GFN1-xTB (tight binding) gives Co₃GeNi₅Si₃ (Pm) (+3.38% [001]/[100] shear strain) an energy relative to the unstrained cell of 0.904 meV/atom and a shear stress of 0.789 GPa.

GGA-PBE predicts that SnZnO2 (Pm) has an energy of formation of -1.20 eV/atom.

GGA-PBEsol gives RbC8 (P6/mmm) (-2% biaxial strain in the (0001) plane) (remark: doubtful) an energy relative to the unstrained cell of 23.39 meV/atom.

LDA predicts that SnSi5C6 (P31m) has a theoretical smallest direct gap of 2.381 eV.

GGA-PBE predicts that Al₄C₄Nb (P3̄m1) has a volume of 11.5 Å³/atom.

PET-OMAD-S+D3(BJ) (machine-learned potential) gives Bi4Se3Te3 (P2/m) a shear modulus (Hill average) of 21.53 GPa and a Young's modulus (Hill average) of 55.60 GPa.

PBEsol0 predicts that AsCu₃S₄ (Pmn2₁) (-0.8% (001) biaxial strain) has a theoretical smallest direct gap of 1.760 eV. Experimentally, unstrained AsCu3S4 (Pmn21) has a smallest direct gap of 1.44 eV (optical and photocurrent spectra).

GGA-PBEsol predicts that Ca₂N₃V (C2/c) (at a pressure of 2 GPa) (remark: without LO-TO splitting) has a top optical phonon of 946 cm-1.